DFT results

r2SCAN+rVV10 gives RbBC8 [P-6] a density of 2.31 g/cm³, a formation energy with respect to competing phases of 20 meV/atom and a cohesive energy Ec of 6.97 eV/atom.
r2SCAN+U predicts that monoclinic TiGeO2 [P2/m] has a formation energy of -2.27 eV/atom.
r²SCAN gives tetragonal PdMn [P4/mmm] (remark: the magnetic order is undecided) a highest magnetic moment on any atom of 4.09 μ_B, a saturation magnetisation μ_0M_s of 0.05 T, an absolute spin polarisation at the Fermi level of 33 % and a min(E_non-FM) − EFM of -105 meV per magnetic atom. In the lab, PdMn (CuAuI type, P4/mmm) shows an ordered moment of 4.4 μB (for Mn, 298 K, neutron diffraction).
HSE06+D3 gives monoclinic ScFe2SbS5 [P21/m] a formation energy of -1.02 eV/atom.
r²SCAN predicts that AgTaS3 [Pnma] has a density of 5.57 g/cm³, a formation energy with respect to competing phases of 50 meV/atom and a cohesive energy Ec of 4.67 eV/atom. In experiments on AgTaS3 (phase not stated), the density is 6.82 g/cm³ (orthorhombic, layered).
r²SCAN predicts that AuGeNbO5 [Pbca] has a volume of 11.4 Å3/atom.
r²SCAN predicts that tetragonal Ni3La4O10 has a G-modulus of 94 GPa and an E of 241 GPa.
r²SCAN predicts that monoclinic Ta7B2 [C2/m] has a density of 15.38 g/cm³, a formation energy with respect to competing phases of 144 meV/atom, a cohesive energy Ec of 7.84 eV/atom and a total density of states (TDOS) at EF of 0.56 per eV per atom.
r²SCAN predicts that orthorhombic Y2Sr3Si3 [Pbam] has a calculated energy band gap of 0.00 eV.
r²SCAN predicts that monoclinic Ge2Si [C2/m] has a formation energy of 0.01 eV/atom.
r2SCAN+rVV10 predicts that hexagonal MnNb3P4 [P-6m2] (remark: the magnetic order is undecided) has a highest magnetic moment on any atom of 3.01 μ_B, a saturation magnetisation μ_0M_s of 0.29 T, an absolute spin polarisation at the Fermi level of 12 % and a min(E_non-FM) − EFM of 0.0 meV per magnetic atom.
r2SCANh gives NiFe2O4 [P4122] a total magnetic moment per atom of 0.29 μB per atom. Measurements on NiFe2O4 (spinel, Fd-3m) find a saturation moment per atom of 0.329 μB (low temperature).
r²SCAN predicts that tetragonal AgPd2Ni [P4/mmm] has a highest magnetic moment on any atom of 1.08 μ_B, a saturation magnetisation μ_0M_s of 0.27 T and an absolute spin polarisation at the Fermi level of 40 %.
r2SCAN+U predicts that monoclinic Fe2LuO4 [P2/m] has a volume of 12.3 Å3/atom. When Fe2LuO4 (R-3m) is measured, the volume is 12.34 Å³/atom (diffraction).
r2SCAN+rVV10 gives the rhombohedral BiAc3S3(02-21) surface [R3c] a surface energy γ of 0.78 J m-2.
GGA-PBEsol gives tetragonal MnNiN2 [I-42d] a density of 6.19 g/cm³, a formation energy with respect to competing phases of 38 meV/atom and a total density of states (TDOS) at EF of 0.72 per eV per atom.
r2SCAN+rVV10 gives tetragonal MnLiSb [P4/nmm] a formation energy of -0.50 eV/atom.
r²SCAN gives orthorhombic In3GdO6 [P212121] (remark: the magnetic order is undecided) a highest magnetic moment on any atom of 6.87 μ_B, a saturation magnetisation μ_0M_s of 0.00 T and a min(E_non-FM) − EFM of 0.0 meV per magnetic atom.
r2SCAN+U gives monoclinic HfCo2ZnO6 [P21] a volume of 10.1 Å3/atom.
r²SCAN predicts that cubic Cu4MgCe [F-43m] has a total magnetic moment per atom of 0.00 μB per atom.
r2SCAN+rVV10 predicts that ZnAl2GeSe6 [Pna21] has a formation energy of -0.75 eV/atom.
r²SCAN predicts that cubic GaNi [P213] has a volume of 12.2 Å3/atom. Measurements on GaNi (Pm-3m) find a volume of 12.02 Å³/atom (diffraction).
HSE gives monoclinic Nd2K3Sb3 [C2/m] (remark: 4f levels left out) a calculated energy band gap of 0.43 eV.
r²SCAN predicts that Fe7Al27N34 [C222] has a volume of 10.6 Å3/atom.